Simulation summary

We ran SevenNet-0 (machine-learned potential) on Mn2NiCuBi2 [P-4m2, tetragonal] and found that its bulk modulus B is 83 GPa.
When hafnium tetrachloride (HfCl4) [P2/c, monoclinic] is calculated with PBE+D3(BJ), the E_f is -1.95 eV/atom. Measurements on HfCl4 (P2/c) find a formation enthalpy of -2.0525 eV/atom (298 K, chlorination calorimetry).
When ordered Mg0.5Zn0.5S0.25Se0.5Te0.25 [Fmm2, orthorhombic] (superlattice with a 1 + 1 repeat) is calculated with GGA-PBE, the V/N is 25.8 Å³/atom.
When Na2Sb2S3Se [Imm2] is calculated with GGA-PBE, the E_f is -0.62 eV/atom.
When Pb3CdSe2S2 [R3m, rhombohedral] (superlattice with a 2 + 2 repeat) is calculated with PET-OMat-S (machine-learned potential), the E_f is -0.53 eV/atom.
When ordered Zn0.5Cd0.5Se0.5Te0.5 [P3m1, trigonal] (superlattice with a 1 + 1 repeat) is calculated with r²SCAN, the calculated energy band gap is 1.29 eV.
We ran DFT-LDA on Heusler Co2FeGe [Fm-3m, cubic] and found that its highest spin moment of any atom is 2.696 μ_B.
When ordered LiTa0.5Nb0.5O3 [R3, rhombohedral] (superlattice with a 1 + 1 repeat) is calculated with TPSS, the calculated energy band gap is 3.62 eV.
We ran GGA-PBEsol on Cs2Pb2Br3Cl3 [R-3m] (1 + 1 superlattice) and found that its conduction-band effective mass is 0.22 m0.
When InGaAl4P2As4 [Pmm2] (1 + 1 superlattice) is calculated with GFN1-xTB (tight binding), the polycrystalline shear modulus in the Voigt-Reuss-Hill approximation is 27.55 GPa, the E_VRH is 72.41 GPa, the Voigt-Reuss-Hill Poisson ratio ν_VRH is 0.314, the empirical-model Hv is 4.160 GPa, the isotropic aggregate VP is 5.015 km/s and the S-wave velocity of the polycrystalline material is 2.610 km/s.
We ran DFT-LDA on bcc iron [Im-3m, cubic] and found that its magnetic moment per atom is 2.12 μB per atom. Experiment gives it a saturation moment per atom of 2.2 μB (bcc, 0 K).
We ran SevenNet-0 (machine-learned potential) on Nb2AsP [Imm2] and found that its E_f is -0.78 eV/atom.
We ran GGA-PBEsol on ordered W0.75Mo0.25 [P2/m, monoclinic] (remark: doubtful: the k-mesh, or the interpolation on it, may be too coarse) and found that its length of lattice vector a is 2.735 angstrom and its b lattice parameter is 4.442 angstrom.
When Ba2TaSnO6 [P4/mmm, tetragonal] (superlattice with a 1 + 1 repeat) is calculated with MACE-MPA-0 (machine-learned potential), the polycrystalline shear modulus in the Voigt-Reuss-Hill approximation is 71.53 GPa and the E_VRH is 173.1 GPa.
We ran MACE-MPA-0 (machine-learned potential) on TaWSiGe [Pmm2] (2 + 2 superlattice) (remark: doubtful: it relaxed to a cell whose proportions differ from the given one's by over 8%) and found that its V/N is 16.0 Å³/atom.
We ran MACE-MPA-0+D3(BJ) (machine-learned potential) on cubic antiperovskite Sr3GeO [Pm-3m] and found that its V/N is 24.8 Å³/atom. When Sr3GeO (Pnma) is measured, the volume is 25.73 Å³/atom (diffraction).
When a two-dimensional structure of PtSSe (parallel-stacked bilayer, Se on top of Pt) is calculated with PBE+D3(BJ) (remark: doubtful), the ionization potential (IP) is 6.09 eV.
We ran DFT-LDA on NbN [I41md] (remark: doubtful: the gap is so narrow that the bands may be inverted) and found that its directionally averaged hole effective mass (harmonic mean) is 0.855 m0.
When a sheet of PtClBr is calculated with r2SCAN+rVV10, the calculated energy band gap is 0.00 eV.
When a two-dimensional structure of BiSbTe3 (parallel bilayer, Te-on-Te stacking) is calculated with r2SCAN+D4, the calculated energy band gap is 0.89 eV.
When ordered Ba0.5Sr0.5O2 [P4/mmm, tetragonal] (superlattice with a 1 + 1 repeat) is calculated with r²SCAN, the crystal density is 5.201 g/cm3, the mean distance to the closest neighbouring atom is 1.870 angstrom, the length of lattice vector a is 3.693 angstrom, the lattice constant c is 6.765 angstrom, the average distance d_avg from Ba to the 10 nearest atoms is 2.700 angstrom and the average distance d_avg from Sr to the 10 nearest atoms is 2.699 angstrom.
When As2SSeI2 [Pmn2_1, orthorhombic] is calculated with HSE06@PBE, the calculated energy band gap is 1.80 eV.
When a two-dimensional structure of WSTe (parallel-stacked bilayer, S on top of W) is calculated with optB86b-vdW (remark: doubtful: the gap is so narrow that the bands may be crossed or inverted), the calculated energy band gap is 0.10 eV.
When a two-dimensional structure of ScBiSe2Te (parallel-stacked bilayer, Te on top of Sc) is calculated with DFT-LDA (remark: doubtful), the ionization potential (IP) is 6.39 eV.